Crystal & Symmetry & Case & expt. & Theory & Cell volume per atom [Å³ per atom] \\
\hline
Na2BrI & P4/mmm & - & - & r²SCAN & 30.3 \\
HfPbRh & Pnma, #62 & - & - & GGA-PBEsol & 19.7 \\
GeMn2Ni3 & P6_3/mmc, #194 & - & - & r²SCAN & 12.5 \\
Mg2HfZrRh2Ga2 & P-4m2 & P-4m2 order with 67% unlike pairs & - & GGA-PBEsol & 16.8 \\
wurtzite MgTe & P63mc & - & volume = 33.00 Å³/atom (diffraction) & PET-MAD-S 1.6+D3(BJ) (machine-learned potential) & 33.2 \\
GeSi7Sn4 & P3m1, #156 & - & - & GGA-PBEsol & 24.5 \\
BiIn2O6Y & P-6m2, #187 & - & - & r²SCAN & 14.7 \\
BiSbSeTe2 & C2, #5 & under an applied pressure of 2 GPa & - & optB88-vdW & 31.5 \\
AgZn2GaO4 & Aem2 & - & - & r²SCAN & 12.7 \\
Cl4Cu5F & I4/mmm, #139 & - & - & r²SCAN & 16.5 \\
Nb2C & P-3m1 & - & - & PET-OMat-S (machine-learned potential) & 14.3 \\
Lu3Si2Zn4 & P-62m, #189 & - & - & OFR2 & 17.4 \\
Au2PdSn4 & R-3m, #166 & - & - & r2SCAN+SOC & 22.9 \\
MoO8V2 & Cmm2, #35 & - & volume = 13.18 Å³/atom (diffraction) & PBEsol+U & 12.9 \\
Mg2Ga & P-62c & - & volume = 20.15 Å³/atom (diffraction) & SevenNet-0 (machine-learned potential) & 20.6 \\
CdI2-type tin diselenide & - & +0.75% isotropic strain within the (10-10) plane & unstrained SnSe2 (P-3m1): volume = 25.74 Å³/atom (diffraction) & CHGNet 0.3.0+D3(BJ) (machine-learned potential) & 24.6 \\